First-principles data

## GaS, sheet
PBE results
remark: without LO-TO splitting
top optical phonon: 348 cm⁻¹

## C40 chromium disilicide in P6<sub>2</sub>22, #180
PET-OMAD-S (machine-learned potential) results
remark: without LO-TO splitting
top optical phonon: 467 cm⁻¹
expt.: highest zone-centre phonon = 456 cm⁻¹ (single crystal, 295 K, circularly polarised Raman)

## VWGeSi3 in Amm2
PET-OMAD-S (machine-learned potential) results
remark: without LO-TO splitting
top optical phonon: 407 cm⁻¹

## trigonal ordered Al<sub>0.5</sub>Ga<sub>0.5</sub>As in P3m1, #156
PBEsol results
remark: without LO-TO splitting
top optical phonon: 354 cm⁻¹

## tetragonal Cu<sub>2</sub>NF in P-4m2, #115
revPBE results
remark: without LO-TO splitting
top optical phonon: 626 cm⁻¹

## tetragonal FeNi<sub>2</sub> in I4/mmm, #139, on the lattice of PtNi2
EAM (force field) results
remark: without LO-TO splitting
top optical phonon: 229 cm⁻¹

## B2 nickel monoaluminide in Pm-3m, #221
PBE results
remark: without LO-TO splitting
top optical phonon: 294 cm⁻¹

## orthorhombic NbZr<sub>3</sub>O<sub>8</sub> in Pmmm, #47
PBEsol results
remark: without LO-TO splitting
top optical phonon: 663 cm⁻¹

## Rb2PdTe2 in Immm
LDA results
remark: without LO-TO splitting
top optical phonon: 209 cm⁻¹

## tetragonal indium(II) telluride in I4/mcm, #140
PBEsol results
remark: without LO-TO splitting
top optical phonon: 181 cm⁻¹

## cubic lutetium disilicate in Fd-3m, #227
PBEsol results
remark: without LO-TO splitting
top optical phonon: 787 cm⁻¹

## trigonal GeSi<sub>5</sub> in P3m1, #156, at 3 GPa
Tersoff (force field) results
remark: without LO-TO splitting
top optical phonon: 547 cm⁻¹

## PbFCl in F-43m, on the lattice of BaFCl
LDA results
remark: without LO-TO splitting
top optical phonon: 159 cm⁻¹

## tetragonal ordered Mg<sub>0.5</sub>Zn<sub>0.5</sub>O in P4/mmm, #123, -2.25% biaxial strain in the (100) plane
LDA results
remark: without LO-TO splitting
top optical phonon: 570 cm⁻¹

## Sn2Bi2SeTe4 in Cm
PET-MAD-S 1.6 (machine-learned potential) results
remark: without LO-TO splitting
top optical phonon: 139 cm⁻¹

## trigonal ordered AlAs<sub>0.5</sub>Sb<sub>0.5</sub> in P3m1, #156, +2% biaxial strain in the (0001) plane
PBEsol results
remark: without LO-TO splitting
top optical phonon: 346 cm⁻¹

## orthorhombic HfZrTi<sub>2</sub>N<sub>4</sub> in Pmmm, #47, +0.8% biaxial strain in the (010) plane
r2SCAN results
remark: without LO-TO splitting
top optical phonon: 595 cm⁻¹

## tetragonal NiAgCu<sub>2</sub> in P4/mmm, #123
MACE-MPA-0 (machine-learned potential) results
remark: without LO-TO splitting
top optical phonon: 220 cm⁻¹

## orthorhombic CsCdI<sub>2</sub>Br in Pmmm, #47, +1.2% uniaxial strain along [010]
LDA results
remark: without LO-TO splitting
top optical phonon: 154 cm⁻¹

## cubic Ge<sub>2</sub>ZrSnO<sub>6</sub> in Fm-3m, #225
PBE results
remark: without LO-TO splitting
top optical phonon: 841 cm⁻¹

## cinnabar-type mercury(II) selenide, +1.5% biaxial strain in the (10-10) plane
PBEsol results
remark: without LO-TO splitting
top optical phonon: 210 cm⁻¹
expt.: unstrained HgSe (F-43m): highest zone-centre phonon = 133 cm⁻¹ (90 K, Raman scattering)

## orthorhombic ordered Ge<sub>0.125</sub>Si<sub>0.875</sub> in Amm2, #38, at 6 GPa
Tersoff (force field) results
remark: without LO-TO splitting
top optical phonon: 568 cm⁻¹

## cubic aluminium nitride in F-43m, #216, +2% biaxial strain in the (111) plane, other dimensions held
PBEsol results
remark: without LO-TO splitting
top optical phonon: 626 cm⁻¹
expt.: AlN (F-43m): highest zone-centre phonon = 646 cm⁻¹ (film, infrared spectroscopic ellipsometry)

## monoclinic In<sub>8</sub>Te<sub>2</sub>Se<sub>3</sub>S<sub>3</sub> in Cm, #8
PET-OMat-S+D3(BJ) (machine-learned potential) results
remark: without LO-TO splitting
top optical phonon: 272 cm⁻¹